Simulation summary

formula; space group; system; method; remark; volume [Å^3/atom]; experiment
Sb₂PI; P3m1, #156; at a pressure of 3 GPa; r²SCAN+D3(BJ); -; 26.6; -
B2 PdMn; -; -; LDA; -; 13.6; volume = 15.63 Å³/atom (diffraction)
TlO₄Cl; F4̄3m, #216; -1.5% biaxial strain parallel to (001); LDA; -; 15.8; unstrained TlO4Cl (F-43m): volume = 18.36 Å³/atom (diffraction)
CdC₆; P6/mmm, #191; at a pressure of 3 GPa; PET-OMat-S (machine-learned potential); doubtful: it relaxed to a cell whose proportions differ from the given one's by over 8%; 15.9; -
InGaAl₂N₄; Cm, #8; under uniaxial strain of +1.5% in the [001] direction; PBE; -; 12.3; -
TaVO₅; I4mm, #107; -; PET-OMat-S (machine-learned potential); -; 17.6; TaVO5 (Pnma): volume = 16.19 Å³/atom (diffraction)
HfPtGe₂; Pmn2₁, #31; -; PBE; -; 18.2; -
MgRuSn₄; I4/mcm, #140; -1.2% biaxial strain parallel to (001); PBE; -; 21.9; unstrained MgRuSn4 (I4/mcm): volume = 21.21 Å³/atom (diffraction)
Ga3AlAs4; Amm2; -; PBEsol; -; 23.0; -
Mn₃Co₅; Im3̄m, #229; -; MEAM (force field); -; 11.3; -
Mo; -; b.c.c. input cell; spline MEAM (force field); -; 15.9; volume = 15.59 Å³/atom (diffraction)
HfWN₂; P4/mmm, #123; -; PBEsol; -; 10.7; -
Rb₂PbO₃; Cmcm, #63; -; MACE-MPA-0 (machine-learned potential); -; 21.3; Rb2PbO3 (Cmc21): volume = 20.34 Å³/atom (diffraction)
Mn₄CdO₈; C2/m, #12; -; revPBE; -; 12.7; -
B4 MgO; -; -; rigid-ion Morse (force field); -; 12.1; MgO (Fm-3m): volume = 9.34 Å³/atom (diffraction)
CoNiO2; P2/m; -1.2% biaxial strain in the (001) plane; SevenNet-l3i5 (machine-learned potential); doubtful: it relaxed to a cell whose proportions differ from the given one's by over 8%; 9.5; -